Computed values

Formula  Symmetry  System  experiment  Method  Remark  Result
rubidium lithium iron oxide (Rb10Li4Fe5O20)  Cmc2_1  -  -  r2SCAN+U  the magnetic order is undecided  net moment 0.3 μB/atom
LuZr4Ga3  Cmcm  -  -  r²SCAN  -  volume 21 Å³/atom
iron chloride (FeCl2)  R-3m  -  volume = 21.91 Å³/atom (diffraction)  r2SCAN+rVV10  -  volume 21 Å³/atom
yttrium copper sulfide (YCu5S4)  C2/m  no spin  -  PBE  -  density 5.15 g/cm³; cohesive energy 4.03 eV/atom
thallium silver telluride (TlAg5Te3)  P2_1/m  -  -  PBE  -  energy of formation -0.1 eV/atom
sodium bismuth technetium oxide (NaBiTc2O6)  R3  -  -  r²SCAN  -  calculated least direct gap 1.37 eV
LiFe4Al8  I4/mmm  transition: Curie  -  r2SCAN linear response  -  mean-field Curie temperature by linear response 851 K; Curie-Weiss temperature by linear response 851 K; magnon bandwidth by linear response 616 meV
2H-WSeS  P63mc  -  -  r²SCAN  -  volume 20 Å³/atom
potassium barium antimonide (KBaSb)  Pnma  -  -  r2SCAN+rVV10  -  net moment 0.0 μB/atom
Co2(PO4)F  C2/m  -  -  r2SCAN+U+rVV10  -  largest atomic moment 2.62 μB; magnetisation 0.00 T; lead of parallel spins over the best other order -8 meV per magnetic atom
rhombohedral BiFeO3  -  -  -  r²SCAN  -  calculated least direct gap 1.95 eV
nickel palladium oxide (Ni2PdO4)  Fd-3m  -  -  r²SCAN  -  net moment 0.0 μB/atom
rubidium gold bromide (RbAuBr3)  C2/m  -  -  r²SCAN  -  density 5.10 g/cm³; energy above competing phases -9 meV/atom; cohesive energy 2.61 eV/atom
Lu2Os3Al intermetallic  P6_3/mmc  -  -  r²SCAN  -  density 15.10 g/cm³; energy above competing phases -7 meV/atom; cohesive energy 6.58 eV/atom; states at Fermi level 0.93 per eV per atom
europium tin phosphide (EuSnP)  P4/nmm  -  -  r²SCAN  -  density 6.30 g/cm³; energy above competing phases -59 meV/atom; cohesive energy 3.89 eV/atom; states at Fermi level 0.59 per eV per atom
potassium copper tin antimonide (K4Cu4Sn5Sb7)  R3m  -  -  r²SCAN  -  volume 30 Å³/atom
BaMnSi2O6  P2_1  -  -  r2SCAN+U  -  largest atomic moment 4.12 μB; magnetisation 0.00 T; lead of parallel spins over the best other order -20.8 meV per magnetic atom
SrCuBi intermetallic  P6_3/mmc  -  -  r²SCAN  -  energy of formation -0.6 eV/atom
protactinium molybdenum oxide (Pa2Mo2O11)  Pmm2  -  -  r²SCAN  -  energy of formation -2.8 eV/atom
barium lead titanium oxide (BaPbTi2O6)  I4mm  -  -  r2SCAN, for one domain at 0 K  -  size of the longitudinal piezoelectric coefficient d along c 108.8 pC/N
Mn6FeIr3 intermetallic  I4_1md  -  -  r²SCAN  -  density 11.73 g/cm³; energy above competing phases 18 meV/atom; cohesive energy 4.89 eV/atom; states at Fermi level 0.50 per eV per atom
CoO(OH)  Pmn2_1  no spin  CoO(OH) (P63/mmc): volume = 7.77 Å³/atom (diffraction)  r2SCAN+rVV10  -  volume 7 Å³/atom
lithium vanadium fluoride (Li2V3F8)  F222  -  -  r2SCAN+rVV10  -  energy of formation -3.0 eV/atom
LuOCl  P4/nmm  -  -  PBE  -  net moment 0.0 μB/atom
lithium cadmium selenide (Li2CdSe2)  P3m1  -  -  r2SCAN+rVV10  -  volume 21 Å³/atom
Ba2CoSbO6  Fm-3m  no spin  -  r2SCAN+U  -  energy of formation -2.2 eV/atom
MgCd(BF4)F3  R-3  -  -  r2SCAN+rVV10  -  net moment 0.0 μB/atom
tin tantalum sulfide (SnTaS2)  P6_3/mmc  -  volume = 20.49 Å³/atom (diffraction)  HSEsol  -  volume 20 Å³/atom
BiPoF  R3m  -  -  r2SCAN+rVV10  -  volume 30 Å³/atom
Zr3Ti2Bi3  P63/mcm  -  -  r²SCAN  -  net moment 0.1 μB/atom
DyB3O6  P1  -  -  a learned potential, Reuss's bound at 300 K, on a structure that the potential relaxed and DFT didn't  -  Reuss bulk modulus at 300 K by a learned potential 52.6 GPa
yttrium manganese oxide (Y2Mn2O5)  C2/m  -  -  r2SCAN+U  -  volume 14 Å³/atom